ordered Ba$_{0.5}$Sr$_{0.5}$ZrO$_3$ (space group #123), under biaxial strain of -2.4% in the (110) plane
functional: PBEsol
calculated direct band gap: 3.297 eV

ordered Sc$_{0.375}$In$_{0.25}$Al$_{0.375}$N (space group #8), under biaxial strain of +2.25% in the (010) plane
functional: PBE
calculated direct band gap: 1.915 eV

wurtzite gallium nitride, under biaxial strain of -0.75% in the (0001) plane
functional: WC
calculated direct band gap: 1.906 eV
lab value: unstrained GaN (hexagonal, P63mc): band gap = 3.4 eV

MgPbGe$_2$N$_4$ (space group #8)
functional: PBE+D3
calculated direct band gap: 1.406 eV

ordered W$_{0.5}$Mo$_{0.5}$Se$_2$ (space group #187)
functional: HSE06@PBE
calculated direct band gap: 1.929 eV
lab value: W0.5Mo0.5Se2 (alloy, P63/mmc): smallest direct gap = 1.6 eV (80 K, reflectance)

In4BP5 (space group Cm), +1% biaxial strain in the (001) plane
functional: LAK
calculated direct band gap: 1.145 eV

ferroelectric lithium niobate, under biaxial strain of +0.8% in the (10$\bar{1}$0) plane
functional: HSE06@PBE
calculated direct band gap: 5.406 eV
lab value: unstrained LiNbO3 (R3c): smallest direct gap = 4.3 eV (single crystal, 298 K, direct transition)

cubic strontium zirconate (space group #221), at 7.5 gigapascals
functional: GW (G0W0 from PBE)
calculated direct band gap: 5.287 eV

ScCdInO$_4$ (space group #74), -3% uniaxial strain parallel to [100]
functional: PBE
calculated direct band gap: 1.894 eV

Be$_2$ZnH$_6$ (space group #21)
functional: HSE06@PBE
calculated direct band gap: 6.953 eV

RbMgScN2 (space group P-4m2)
functional: B3LYP
calculated direct band gap: 3.594 eV

ordered CuGa$_{0.5}$Al$_{0.5}$O$_2$ (space group #164)
functional: HSE06+D3(BJ)
calculated direct band gap: 3.924 eV

CdZnPbO$_4$ (space group #51)
functional: HSEsol
calculated direct band gap: 1.015 eV

Rb$_5$PI$_2$ (space group #123)
functional: PBE
calculated direct band gap: 0.791 eV

ordered Mg$_{0.8}$Cd$_{0.2}$O (space group #71)
functional: HSE06@PBE
calculated direct band gap: 4.462 eV

Ba$_3$SnTi$_2$O$_9$ (space group #123), at 4 gigapascals
functional: PBE
calculated direct band gap: 2.019 eV

ordered Sn$_{0.5}$Si$_{0.5}$C (space group #156), -2.25% biaxial strain in (0001), no Poisson relaxation
functional: GW (G0W0 from PBE)
calculated direct band gap: 3.062 eV

norsethite BaMgC$_2$O$_6$ (space group #166), initial space group R32
functional: HSE06@PBE
calculated direct band gap: 6.258 eV

Sn2SSe (space group Amm2), on the lattice of Pb2SSe
functional: rev-vdW-DF2
calculated direct band gap: 0.621 eV

LiSbS$_3$ (space group #161)
functional: vdW-DF-cx
calculated direct band gap: 0.586 eV

NaLaZr2O6 (space group P4/mmm)
functional: PBEsol+U
calculated direct band gap: 3.236 eV

ordered AlSe$_{0.75}$S$_{0.25}$ (space group #156), under biaxial strain of +2.4% in the (0001) plane
functional: PBE+rVV10L
calculated direct band gap: 1.607 eV

CdZn3O4 (space group P3m1)
functional: GW (G0W0 from PBE)
calculated direct band gap: 0.806 eV
lab value: CdZn3O4 (alloy, P63mc): band gap = 2.46 eV (film, near-band-edge luminescence)

HfZrO4 (space group Cmmm), at 8 GPa
functional: GW (G0W0 from LDA)
calculated direct band gap: 5.586 eV